DFT results

| formula | space group | case | theory | remark | net magnetization [μ_B/atom] | expt. |
|---|---|---|---|---|---|---|
| PdCo5 | P-6m2 | +2.4% biaxial strain in the (11-20) plane | PBE | - | 1.46 | - |
| Na6Fe5Ag2O10 | P1 | - | PBE+U | - | 0.09 | - |
| CdI2-type vanadium ditelluride | - | - | r2SCAN | - | 0.45 | - |
| orthorhombic Fe₂PtNi₅ | #47 | - | PBEsol | - | 1.17 | - |
| orthorhombic MoSeO₄ | #65 | - | PBEsol | not the ground state | 0.19 | - |
| trigonal TiWAl₁₀ | #149 | - | PBE | doubtful | 0.05 | - |
| 3R-LiTiS2 | R-3m | - | WC | doubtful | 0.00 | - |
| W3TaFe8 | P3m1 | - | PBE | doubtful | 0.33 | - |
| GdV6Pb2Sn4 | P6/mmm | - | PBE+U | - | 0.53 | - |
| monoclinic HFeO₂ | #15 | - | LDA | - | 0.00 | - |
| MnCo6Pt | P4/mmm | +1.5% biaxial strain in the (100) plane, other dimensions held | PBE+rVV10L | - | 1.53 | - |
| hexagonal TiClF | #194 | - | PBEsol | - | 0.35 | - |
| monoclinic VSnTe₄ | #10 | - | rVV10 | not the ground state | 0.16 | - |
| rhombohedral MoTi₂Cr₂N₅ | #160 | cell parameters taken from ZrTi₂Cr₂N₅ | PBE | - | 0.47 | - |
| YFe2 | Fd-3m | - | PBE | - | 0.98 | saturation moment per atom 0.9667 μB (4.2 K, saturation magnetization) |
| Mn2OS | R-3m | spins alternating (10-11) planes | PBEsol | - | 0.00 | - |
| Li2Mn3VO8 | Cmc21 | - | r2SCAN | - | 0.86 | - |
| rhombohedral silver chromium diselenide (AgCrSe₂) | #166 | - | LDA | - | 0.75 | AgCrSe2 (hexagonal delafossite-type, polar R3m): saturation moment per atom 0.7 μB (single crystal, in a saturating field, pulsed-field magnetization) |
| CoGe | R-3m | - | LDA (VWN) | - | 0.00 | - |
| orthorhombic FeCoNi | #44 | - | LDA | doubtful | 1.33 | Fe0.3333Co0.3333Ni0.3333 (alloy, Fm-3m): saturation moment per atom 1.7 μB (5 K, SQUID magnetometry) |
| PbFe2SnO6 | R3 | - | PBE | - | 0.00 | - |
| rutile-type cobalt(II) fluoride | - | (001) biaxial strain, ε = -1.6% | LDA | - | 1.00 | - |
| orthorhombic Gd₂Ni₄Si₅ | #63 | - | PBE+U | - | 1.33 | - |
| trigonal VReS₄ | #164 | (0001) biaxial strain, ε = +1.5% | PBE | - | 0.10 | - |
| tetragonal Be₂Y₂MnO₇ | #113 | - | r2SCAN | - | 0.25 | - |
| monoclinic CuMn₂BiTe₄ | #8 | (010) biaxial strain, ε = +3% | PBE | - | 1.24 | - |
| tetragonal AgCuMn₂As₂ | #115 | - | PBEsol | - | 1.08 | - |
| orthorhombic Sr₂WCrO₆ | #69 | - | PBE+U | - | 0.00 | - |
| CoNi2Cu3 | Pmmm | -3% uniaxial strain along [010], other dimensions held | LDA (VWN) | - | 0.43 | - |
| LiFeF3 | Cmc21 | - | PBE+U | - | 0.00 | - |
| chromium sulfide bromide (CrSBr) | - | 2D sheet, uniaxial ΔL/L0 = +1.2% along the in-plane direction orthogonal to a shortest lattice vector | PBE | - | 1.00 | - |
| hexagonal gadolinium indate (GdInO₃) | #185 | - | PBE+U | - | 0.00 | - |